First-principles data

Task: estimate the PET-OMat-S (machine-learned potential) result for cubic Ba2CaWO6 (remark: without LO-TO splitting).
Answer: highest zone-center phonon frequency 800 cm-1
In the lab, it shows a highest zone-centre phonon of 838 cm⁻¹ (powder, Raman).

Task: estimate the MACE-MPA-0 (machine-learned potential) result for K2NaBi [P63/mmc].
Answer: lowest optical phonon at the zone centre (negative if imaginary) 30.75 cm⁻¹

Q: What does MS-B86bl give for Mg3Ca [Fm-3m] (on the lattice of Mg3La) (remark: doubtful: the k-mesh, or the interpolation on it, may be too coarse)?
A: The density of states within about 0.2 eV of the Fermi level is 0.561 states/eV per atom and the mean Fermi velocity is 6.669 10⁵ m/s.

Task: estimate the HISS+SOC result for CdHg2ZnS4 [Cm].
Answer: lowest optical phonon at the zone centre (negative if imaginary) 29.39 cm⁻¹

Q: What does PBEsol give for Ag2ZnPbTe4 [I-42m]?
A: The bulk modulus is 45 GPa.

Q: What does r2SCAN give for CdInGaTe4 [I-4]?
A: The formation energy is -0.49 eV/atom.

Q: What does PET-OMat-S (machine-learned potential) give for MgInAlSe4 [I-4]?
A: The lowest optical phonon at the zone centre (negative if imaginary) is 68.43 cm⁻¹, the mean lattice thermal conductivity at 300 K is 5.314 W/(m K), the lattice thermal conductivity across the c axis at 300 K is 4.633 W/(m K), the lattice thermal conductivity along the c axis at 300 K is 6.676 W/(m K) and the mean lattice thermal conductivity at 300 K with a single isotope of each element is 5.417 W/(m K).

Task: estimate the MS0 result for CrAu5 [Pmmm].
Answer: density of states within about 0.4 eV of the Fermi level 0.366 states/eV per atom and largest spin moment on one atom 3.771 μB

Task: estimate the rVV10 result for ordered Hf0.5Ti0.5Se1.5Te0.5 [P3m1].
Answer: lowest optical phonon at the zone centre (negative if imaginary) 24.90 cm⁻¹

Q: What does PBEsol give for SrCa2As2 [P-3m1]?
A: The static dielectric constant is 14.6.

Q: What does PBEsol give for ordered GdCuGe0.5Sn0.5 [P-6m2]?
A: The lowest optical phonon at the zone centre (negative if imaginary) is -76.67 cm⁻¹.

Task: estimate the PBEsol result for YCo2Ge2 [I4/mmm] (-3% biaxial strain in the (001) plane).
Answer: density of states within about 0.2 eV of the Fermi level 0.466 states/eV per atom, energy relative to the unstrained cell 20.74 meV/atom and mean in-plane stress, positive in tension -7.825 GPa

Q: What does LDA give for Si3Ge2Sn [I-4m2]?
A: The volume is 22.8 Å³/atom.

Q: What does r2SCAN give for cubic perovskite BaNbO3?
A: The volume is 13.8 Å³/atom.
Experiment gives BaNbO3 (Pm-3m) a volume of 13.18 Å³/atom (diffraction).

Task: estimate the BEEF-vdW result for MgCuAgSiSe4 [I-4].
Answer: mean electron effective mass 0.12 m_e

Task: estimate the r2SCAN result for Y2LuFeO [P4/mmm] (at 15 GPa).
Answer: volume 17.8 Å³/atom

Q: What does HSE06 give for Co6Zn3Si2Ge [Cmmm]?
A: The calculated band gap is 0.00 eV.

Q: What does LDA give for Ge5SnS5Te [P3m1] (-3.6% biaxial strain in the (0001) plane, other dimensions held)?
A: The energy relative to the unstrained cell is 16.86 meV/atom and the mean in-plane stress, positive in tension is -3.240 GPa.

Task: estimate the r2SCAN result for BaLaCu2Ge2 [P4mm].
Answer: volume 23.7 Å³/atom

Q: What does LDA give for LiHfRhSi [F-43m]?
A: The elastic constant C44 is 113.6 GPa, the Poisson's ratio (Hill average) is 0.295, the longitudinal speed of sound in a polycrystal is 5.455 km/s, the transverse speed of sound in a polycrystal is 2.944 km/s and the elastic Debye temperature is 407.0 K.

Q: What does PBEsol give for Be2SSe [I-42d] (at 5 GPa)?
A: The calculated smallest direct gap is 2.500 eV.

Q: What does r2SCAN give for Sr2HfPtO6 [C2/m] (-1.5% biaxial strain in the (001) plane)?
A: The volume is 12.8 Å³/atom.

Task: estimate the HSE06+D3(BJ) result for Sn3S2Se4 [P-3m1] (remark: without LO-TO splitting).
Answer: highest zone-center phonon frequency 346 cm-1

Task: estimate the r2SCAN result for Ni5AuSn6 [R-3] (at 12 GPa).
Answer: lowest optical phonon at the zone centre (negative if imaginary) 72.00 cm⁻¹

Task: estimate the HSE06 result for scheelite CaWO4.
Answer: calculated band gap 5.71 eV

Task: estimate the PET-OMat-S (machine-learned potential) result for WNiIrRh [I-4m2].
Answer: bulk modulus 288 GPa

Q: What does PBEsol give for MnZn2CoSe4 [P-42m] (-0.75% uniaxial strain along [001]) (remark: doubtful)?
A: The density of states within about 0.2 eV of the Fermi level is 0.560 states/eV per atom, the spin polarisation near the Fermi level is 99.99 %, the largest spin moment on one atom is 3.322 μB, the energy relative to the unstrained cell is 0.051 meV/atom and the uniaxial stress, positive in tension is -0.313 GPa.

Task: estimate the SevenNet-l3i5+D3(BJ) (machine-learned potential) result for LaHfNbO6 [P-31c] (-1% biaxial strain in the (0001) plane).
Answer: volume 14.2 Å³/atom

Task: estimate the r2SCAN result for ZnSc2O [R3m].
Answer: calculated band gap 0.00 eV

Q: What does PBEsol give for Gd3GaO6 [Cm]?
A: The transverse speed of sound in a polycrystal is 1.913 km/s and the elastic Debye temperature is 258.5 K.

Task: estimate the PBEsol result for Ti2Rh [I4/mmm] (-1% uniaxial strain along [001]).
Answer: density of states within about 0.2 eV of the Fermi level 0.489 states/eV per atom, mean Fermi velocity 3.993 10⁵ m/s, energy relative to the unstrained cell 0.887 meV/atom and uniaxial stress, positive in tension -1.860 GPa

Q: What does LDA+SOC give for HfRuI6 [P-31m] (-0.75% biaxial strain in the (0001) plane)?
A: The calculated band gap is 0.94 eV.